First-principles data

crystal & space group & case & method & result & measured \\
\hline
rhombohedral VLiCl₃ & R3̄ & - & r²SCAN+U+rVV10 & mass density 2.80 g/cc; E_compound − E_competing phases 16 meV per atom & - \\
hexagonal HgNaSb & P6₃/mmc & - & PBE & E_f -0.23 eV per atom & - \\
PbO & Ibam & - & r²SCAN+rVV10 & volume 19.3 Å3/atom & PbO (P4/nmm): volume = 19.68 Å³/atom (77 K, diffraction) \\
rhombohedral OsKF₆ & R3̄ & - & r²SCAN+rVV10 & volume 13.9 Å3/atom & volume = 15.14 Å³/atom (diffraction) \\
Cs2CuInCl6 & Imm2 & - & HSE06 & calculated band gap 1.95 eV & - \\
orthorhombic PdRb₂Sb₂ & Cmcm & treated as non-magnetic & r²SCAN+rVV10 & volume 36.5 Å3/atom & - \\
orthorhombic MoFeMnO₆ & I2₁2₁2₁ & - & PBE & calculated band gap 0.95 eV & - \\
α-YC₂ & - & - & PBE & E_f -0.21 eV per atom & formation enthalpy = -90.9 kJ/mol, or -0.314 eV per atom (give or take 0.059, at 298 K, by Knudsen effusion mass spectrometry) \\
LiNi3F12 & R3 & - & r²SCAN+U & volume 10.6 Å3/atom & - \\
orthorhombic Mo₂KO₅ & Cmmm & - & r²SCAN+U & volume 12.4 Å3/atom & - \\
cubic AcNaCs₂Cl₆ & Fm3̄m & - & HSE06 & volume 35.6 Å3/atom & - \\
cubic SnTiBa₂O₆ & Fm3̄m & - & HSEsol & E_f -2.87 eV per atom & - \\
rhombohedral Mn₂CoNiO₆ & R3 & - & r²SCAN+U & mass density 5.61 g/cc; E_compound − E_competing phases 1 meV per atom & - \\
cubic InTm & Pm3̄m & - & r2SCAN & volume 25.2 Å3/atom & volume = 26.14 Å³/atom (diffraction) \\
KInTe2 & I-42d & - & r²SCAN+rVV10 & mass density 4.36 g/cc; E_coh 2.95 eV per atom & - \\
tetragonal PbAgSF & P4/nmm & - & HSE06 & calculated band gap 2.23 eV & - \\
FeTiSiO5 & C2/c & - & r2SCAN & maximum spin polarization of the current over all directions 0.0 %; max. AM spin splitting 0.00 eV; average AM spin splitting 0.000 eV; E(lowest non-altermagnetic order) − E(lowest altermagnetic order) -4.7 meV per magnetic atom & - \\
NiAs-type BiPt & P6₃/mmc & - & r2SCAN & total magnetic moment per atom 0.00 μB/atom & - \\
cubic TiMgF₆ & Fm3̄m & - & HSE06 & calculated direct gap Eg^dir 6.94 eV; mass density 2.71 g/cc; E_compound − E_competing phases -80 meV per atom & - \\
tetragonal Cu₃Pt₂Pd₄Mg₃ & P4̄m2 & - & r2SCAN & incompressibility 147 GPa & - \\
Cs3AuSn4 & Pmmn & - & r2SCAN & total magnetic moment per atom 0.00 μB/atom & - \\
MgAc2ZrO6 & C2/m & - & r2SCAN & mass density 8.02 g/cc; E_compound − E_competing phases -21 meV per atom; E_coh 6.74 eV per atom & - \\
Y2PtI2 & P-3m1 & - & r²SCAN+rVV10 & volume 31.4 Å3/atom & - \\
cubic FeCu₂O₄ & Fd3̄m & - & r2SCAN & mass density 5.83 g/cc; E_compound − E_competing phases 20 meV per atom; E_coh 4.43 eV per atom; DOS(EF) 0.52 per eV per atom & - \\